Computed values

We ran hybrid DFT (HSE06) on Cu2BeGe2Si3As8 (space group P-4) and found that its calculated band gap is 0.6 eV.
When K2TlBi (space group Fm-3m) is calculated with hybrid DFT (HSE06) (remark: without spin-orbit coupling), the calculated band gap is 0.8 eV.
We ran HSE06+D3 on InOBr (space group Pmmn) and found that its calculated band gap is 3.4 eV.
When ordered W0.5Mo0.5S2 (space group R-3m) is calculated with hybrid DFT (HSE06), the calculated band gap is 1.3 eV. As measured, W0.5Mo0.5S2 (alloy, P63/mmc) has a band gap of 1.4 eV (photoluminescence at ambient conditions).
When MgHfN2 (space group R-3m) is calculated with hybrid DFT (HSE06), the calculated band gap is 2.2 eV.
We ran r2SCAN+U+rVV10 on orthorhombic V2O5 (space group Pmmn) and found that its calculated band gap is 2.2 eV. In the lab, it shows an optical gap of 2.38 eV (orthorhombic layered (Pmmn), optical reflectance).
When BaSr6PbBe4Ti7O26 (space group Cm) is calculated with DFT (r2SCAN), the calculated band gap is 2.4 eV.
We ran DFT (r2SCAN) on Gd2WO6 (space group P212121) and found that its calculated band gap is 3.8 eV.
We ran r2SCAN+rVV10 on Tl2SrTiS4 (space group P2_12_12) and found that its calculated band gap is 2.2 eV.
We ran hybrid DFT (HSE06) on Mg2Zn7V6O24 (space group I-4) and found that its calculated band gap is 4.5 eV.
When Be2Ga4Sn2SiO14 (space group P1) is calculated with hybrid DFT (HSE06), the calculated band gap is 4.5 eV.
When ZnBiSb (space group P41212) is calculated with hybrid DFT (HSE06), the calculated band gap is 1.1 eV.
We ran hybrid DFT (HSE06) on Cs4Cd3Te7 (space group Cm) and found that its calculated band gap is 1.0 eV.
When Co3AlO6 (space group I4_1/amd) is calculated with DD-r2SCANH, the calculated band gap is 3.4 eV.
We ran DFT (r2SCAN) on ScNb2MoC3H (space group P3m1) and found that its calculated band gap is 0.0 eV.
When GeSi2Se6 (space group C2/c) is calculated with HSEsol, the calculated band gap is 2.1 eV.